ZrMo2N3(10-10) slab (space group P6322, No. 182), 4.3 Å film by PET-OMAD-S (machine-learned potential) -> γ_surf 2.32 J/m^2
ordered CdS0.5Te0.5 (space group P3m1, No. 156) by PET-OMAD-S (machine-learned potential) -> cell volume per atom 29.3 Å³ per atom
Hg2InGa3Se8 (space group C2) by PET-OMat-S (machine-learned potential) -> bulk modulus 29 GPa
ordered Sn0.125Si0.375Ge0.5 (space group P3m1, No. 156), gallium-on-tin substitution (Ga_Sn), 1 in 4 by LDA -> DOS near EF (about ±0.4 eV) 0.080 states/eV per atom
VSe2 (space group P-3m1, No. 164), freestanding sheet, 1 layer by optB88-vdW -> electron work function 5.23 eV [observed: VSe2 (P-3m1): work function = 5 eV (film, 1 layer, 300 K, synchrotron photoemission)]
HfZr2TiN4 (space group P2/m, No. 10), lead-on-zirconium substitution (Pb_Zr) (site 2 of 2), 1 in 8 by MACE-MPA-0 (machine-learned potential) -> energy of substitution 6.67 eV
Cu3AgBr4 (space group P-43m, No. 215) by GFN1-xTB (tight binding) -> cell volume per atom 26.1 Å³ per atom
PbHg2Sn2S5 (space group I4/mmm, No. 139) by PBE (remark: doubtful: the cell's symmetry or starting geometry may have kept it from a lower structure) -> cell volume per atom 24.1 Å³ per atom
NaBiS2 (space group R-3m, No. 166), neutral antisite sodium on the bismuth sublattice (Na_Bi), 28-atom cell, from the pure elements by LDA (remark: doubtful: it includes the strain energy of another functional's geometry) -> defect formation enthalpy ΔHf 0.66 eV
1T-TiSe2, neutral fluorine in an interstitial position (F_i), 27-atom cell by PBE+D3(BJ) -> DOS near EF (about ±0.4 eV) 0.316 states/eV per atom
ordered Mg0.75Zn0.25O (space group Pm-3m, No. 221), gallium-on-magnesium substitution (Ga_Mg), 1 in 12 by r²SCAN+D3(BJ) (remark: doubtful) -> net spin magnetization integrated over the cell 0.406 μ_B, maximum site-projected spin moment 0.079 μ_B
Mg2BeZn2S5 (space group R3m, No. 160), antimony-on-sulfur substitution (Sb_S) (next to 1 Be and 3 Zn), 1 in 20 by r2SCAN (remark: doubtful: it includes the strain energy of another functional's geometry) -> energy of substitution 3.75 eV
GaBP2(11-20) slab (space group R3m, No. 160), 5.2 Å film by LDA -> electron affinity 4.15 eV
FeCoNi (space group Imm2), (100) surface, 5.0 Å film by PBE -> mean nearest-neighbour (NN) spacing 2.401 Å, film thickness (nucleus to nucleus) 3.588 Å, minimum interatomic distance 2.353 Å
GeSiO4 (space group Cmmm), (010) surface, 12.4 Å film by vdW-DF-cx -> γ_surf 1.41 J/m^2
RhCo, (001) film, about 8 Å thick ({10-11} on the underlying hexagonal axes), with Ni for the outermost Co by PBEsol -> DOS near EF (about ±0.2 eV) 1.502 states/eV per atom, spin polarization near EF -25.52 %, maximum site-projected spin moment 1.880 μ_B